Computed values

Ba2MnFeO6 (P4/mmm) (+3% biaxial strain parallel to (001)) was studied in DFT-PBEsol, where its cell volume per atom equals 12.2 A^3/atom.

Mg5In3 (P3m1) was studied in PET-OMat-S (machine-learned potential), where its cell volume per atom equals 24.3 A^3/atom.

Mg7Al (P-6m2) was studied in vdW-DF-cx, where its cell volume per atom equals 22.0 A^3/atom.

Within DFT-PBEsol, Cu4SnP10 (R3m) is found to have a cell volume per atom of 17.6 A^3/atom.

Within PET-MAD-S 1.6 (machine-learned potential), FeSi-type RuGe is found to have a cell volume per atom of 14.4 A^3/atom.

WN (tungsten mononitride) (P63mc) was studied in DFT-PBEsol, where its cell volume per atom equals 11.5 A^3/atom. Experimentally, WN (P-6m2) has a volume of 10.23 Å³/atom (diffraction).

ordered CdS0.5Se0.5 (R-3m) was studied in DFT-r2SCAN, where its cell volume per atom equals 21.7 A^3/atom.

Within EAM (force field), Fe2PtPd (Cmmm) is found to have a cell volume per atom of 13.0 A^3/atom.

Within DFT-r2SCAN, NbTaCSi (R3m) (under 5 GPa) is found to have a cell volume per atom of 13.8 A^3/atom.

InGaO3 (R3c) (-1.5% biaxial strain parallel to (0001)) was studied in MACE-MPA-0 (machine-learned potential), where its cell volume per atom equals 11.2 A^3/atom. In experiments on unstrained InGaO3 (P63/mmc), the volume is 11.42 Å³/atom (diffraction).

Ruddlesden-Popper distrontium titanate (I4/mmm) was studied in optB88-vdW, where its cell volume per atom equals 13.9 A^3/atom. Measurements on it find a volume of 13.58 Å³/atom (diffraction).

Within PET-OMat-S (machine-learned potential), RbPbI2Br (P4/mmm) (under 3 GPa) is found to have a cell volume per atom of 42.6 A^3/atom.

InLiO (P4/mmm) was studied in PBE+D3, where its cell volume per atom equals 13.5 A^3/atom.

La2BiAlO6 (P-6m2) was studied in MACE-MPA-0 (machine-learned potential), where its cell volume per atom equals 16.0 A^3/atom.

SnWSe4 (P3m1) (under 4 GPa) was studied in r2SCAN+rVV10, where its cell volume per atom equals 21.7 A^3/atom.

Within MACE-MPA-0 (machine-learned potential), Fe3NiN (Pm-3m) (-0.75% uniaxial strain along [110]) is found to have a cell volume per atom of 10.5 A^3/atom.